First-principles data

With PBE, we obtain for Ni_{Sn}^{×} (10-fold site) in Zr2PtNiSn2 [R3m] (24 atoms per supercell, pure elements as reference) (remark: doubtful: it includes the strain energy of another functional's geometry) a defect formation energy of 3.16 eV. Calculations on Si5C2Ge3 [Cm] with PBEsol yield a D(E) averaged from about 0.4 eV below to about 0.4 eV above E_F of 0.124 states/eV per atom. With PBEsol, we obtain for TaTiRu3Co3 [P4mm] a D(E) averaged from about 0.4 eV below to about 0.4 eV above E_F of 1.201 states/eV per atom. Calculations on wurtzite InSb with r²SCAN yield a V/N of 35.2 Å^3/atom. As measured, InSb (F-43m) has a volume of 33.98 Å³/atom (diffraction). With PBEsol, we obtain for V_{N}^{×} (next to 1 Hf and 5 Ti) in HfTi3N4 [Cmmm] (32 atoms per supercell, pure elements as reference) a defect formation energy of 2.92 eV. Calculations on a (100) slab of MnP-type PtSi (11.2-Å-thick slab) with LDA (remark: doubtful: it includes the strain energy of another functional's geometry) yield a surface energy σ of 1.86 J m⁻². With LDA, we obtain for YPtCu4 [F-43m] a D(E) averaged from about 0.4 eV below to about 0.4 eV above E_F of 0.482 states/eV per atom. Calculations on a (100) slab of HfZrO4 [Pmmn] (3.6-Å-thick slab) with HSE06@PBE yield a theoretical smallest valence-to-conduction band gap at the same k-point of 5.568 eV. Calculations on F_{O} (site 1 of 3) in GeSi3O8 [Cmmm] (sublattice concentration 1/16) with rVV10 (remark: doubtful: it includes the strain energy of another functional's geometry) yield an energy of substitution of 2.19 eV. With r²SCAN, we obtain for Zr substituting for Ba in BaN2 [C2/c] (25% Zr) a D(E) averaged from about 0.4 eV below to about 0.4 eV above E_F of 0.471 states/eV per atom. With r²SCAN, we obtain for C_{i}^{×} in rhombohedral graphite (C) (32 atoms per supercell, pure elements as reference) (remark: doubtful: it includes the strain energy of another functional's geometry) a defect formation energy of 6.93 eV. With PBEsol, we obtain for Co substituting for Ru in marcasite-type RuP2 [Pnnm] (1 in 8) (remark: doubtful: the moment doesn't fit the electron count, so bands are partly filled on this k-mesh) a net spin magnetization integrated over the cell of 0.845 Bohr magnetons and a largest atomic spin magnetic moment of 0.521 Bohr magnetons. With PBEsol, we obtain for the (100) surface of Th2CoN3 [Immm] (7.0 Å film) a surface energy σ of 2.11 J m⁻². With revPBE, we obtain for a (111) slab of alpha-Fe (11.3-Å-thick slab) a D(E) averaged from about 0.2 eV below to about 0.2 eV above E_F of 1.137 states/eV per atom, a spin polarisation in the vicinity of the Fermi level of 22.46 % and a largest atomic spin magnetic moment of 2.745 Bohr magnetons. With PET-OMAD-S (machine-learned potential), we obtain for NbWO4 [Cmmm] a Hill shear modulus of 114.6 GPa and a polycrystalline Young's modulus (Hill) of 300.2 GPa. Calculations on GeSnSi2O8 [Immm] with PBE yield a bulk modulus B_0 of 226 GPa. With HSE06@PBE, we obtain for cubic CdF2 a theoretical bandgap energy of 4.92 eV. In the lab, it shows a band gap of 8.0 eV (cubic fluorite). With PBEsol, we obtain for Y2In [P63/mmc] a V/N of 27.1 Å^3/atom. In the lab, Y2In (P63/mmc) shows a volume of 28.26 Å³/atom (diffraction). Calculations on SnGeSi4O12 [C2] with SCAN (remark: doubtful) yield a directionally averaged hole effective mass (harmonic mean) of 3.158 m₀. Calculations on Al4P3As [Amm2] with PBEsol yield a conduction-band effective mass of 0.30 m₀. With LDA, we obtain for a (111) slab of cuprite (Cu2O) (12.1-Å-thick slab) an ionization potential (IP) of 5.06 eV. Experimentally, the (111) surface of Cu2O (Pn-3m) has an ionisation energy of 5.78 eV ((111) face, 90 K, 6 eV laser photoemission). With TPSS, we obtain for Ta3SbO10 [Pm] a theoretical largest eigenvalue gap in the neighborhood of the Fermi level of 1.830 eV and a theoretical gap between the highest occupied and lowest unoccupied levels of 1.830 eV. With LDA, we obtain for Li8BC7 [C2/m] (dopants far apart) a net spin magnetization integrated over the cell of 2 Bohr magnetons and a largest atomic spin magnetic moment of 0.137 Bohr magnetons. With PBEsol, we obtain for a (001) slab of B27 TiSi (19.9-Å-thick slab) a surface energy σ of 2.71 J m⁻². Calculations on a (110) slab of zinc-blende AlSb (13.1-Å-thick slab) with vdW-DF-C09 (remark: doubtful: it includes the strain energy of another functional's geometry) yield a surface energy σ of 0.77 J m⁻². Calculations on a (110) slab of CoNiSe4 [P2/m] (5.8-Å-thick slab) with PBEsol yield a D(E) averaged from about 0.2 eV below to about 0.2 eV above E_F of 0.792 states/eV per atom. With PET-MAD-S 1.6 (machine-learned potential), we obtain for a (11-20) slab of PbGe2C [P-6m2] (9.8-Å-thick slab) a surface energy σ of 0.82 J m⁻². With PBE+D3(BJ), we obtain for a 2D slab of 4H-PbI2 (3-layer slab) an ionization potential (IP) of 6.17 eV. With PBEsol, we obtain for NaLiCl2 [P4/mmm] a conduction-band effective mass of 0.42 m₀. With PBEsol, we obtain for α-Hf a V/N of 21.5 Å^3/atom. In experiments on it, the volume is 22.38 Å³/atom (diffraction). Calculations on a (11-20) slab of Mg2AsI [R3m] (8.8-Å-thick slab) with PBE+D3(BJ) (remark: doubtful: it includes the strain energy of another functional's geometry) yield a surface energy σ of 0.44 J m⁻². Calculations on V_{N}^{×} (site 4 of 6) in Ga5AlN6 [P3m1] (48-atom simulation cell) with PBEsol yield an average outward breathing displacement of the defect's nearest neighbours of -0.071 Å and a maximum change in position of a host atom of 0.099 Å.